Calculated properties

cubic Ta5V3Mo4Os4 (P-43m, No. 215) by GGA-PBEsol -> ΔEf -0.31 eV per atom
monoclinic Fe3Pt5 (P2/m, No. 10), iridium substituting for platinum (Ir_Pt) (site 4 of 4), 1/20 substitution by r²SCAN (remark: doubtful: it includes the strain energy of another functional's geometry) -> energy of substitution 0.56 eV
orthorhombic EuCa2Pb4 (Immm, No. 71) by r²SCAN -> atomic volume 33.4 Å³/atom
triclinic Ta2WCN2 (P1, No. 1) by AM05 -> density of states within about 0.4 eV of the Fermi energy 0.161 states/eV per atom
hexagonal Mg3RhPt2In3 (P-62m, No. 189) by r²SCAN -> density of states within about 0.2 eV of the Fermi energy 0.463 states/eV per atom
monoclinic Mg2CdSe3 (Cc, No. 9), arsenic substituting for selenium (As_Se) (site 3 of 3), 16.7% As-doped by HSE (remark: doubtful) -> calculated width of the largest electronic gap close to EF 0.926 eV, net μ_spin per cell 1 μ_B, largest atomic spin magnetic moment 0.458 μ_B
tetragonal Ba2ZrTiO6 (P4mm, No. 99), bismuth substituting for zirconium (Bi_Zr), 1/4 substitution by r2SCAN+D3(BJ) -> largest atomic spin magnetic moment 0.172 μ_B
Ag2GeTe3 (Cmc21), (010) surface, 3.8 Å film by r2SCAN+D3(BJ)-ATM -> ionization potential 5.17 eV
orthorhombic MgVO3 (Cmcm, No. 63), carbon substituting for oxygen (C_O) (4-fold site), 1/18 substitution by r2SCAN+D3(BJ)-ATM -> net μ_spin per cell 4 μ_B, largest atomic spin magnetic moment 0.788 μ_B
orthorhombic Zr3N2 (Immm, No. 71), (010) surface, 9.0 Å thick layer by GGA-PBEsol -> density of states within about 0.2 eV of the Fermi energy 0.392 states/eV per atom
Ca5Ge3 (I4/mcm) by HSEsol -> density of states within about 0.4 eV of the Fermi energy 0.394 states/eV per atom
Al8Ge (I4/mmm), neutral Al vacancy (next to 10 Al and 2 Ge), 27-atom cell, Ge-rich by SCAN+rVV10 (remark: doubtful: it includes the strain energy of another functional's geometry) -> defect formation energy 0.63 eV
tetragonal In4GaAs5 (I-4m2, No. 119), (100) surface, 8.5 Å thick layer by GGA-PBEsol -> calculated electronic band gap 0.82 eV; vs observed: In0.8Ga0.2As (alloy, zinc blende, F-43m): band gap 0.52 eV (film, 300 K, photoluminescence)
trigonal La3RhAl3Sn2 (P31m, No. 157), antimony substituting for tin (Sb_Sn), 1/6 substitution by rev-vdW-DF2 -> density of states within about 0.4 eV of the Fermi energy 0.472 states/eV per atom
monoclinic HfTaWSn (Pm, No. 6) by PET-OMat-S (machine-learned potential) -> atomic volume 19.6 Å³/atom
Ti3Ru2Pt (P4/mmm), (101) surface, 5.9 Å film by HISS (remark: doubtful: it includes the strain energy of another functional's geometry) -> surface energy γ 2.69 J/m2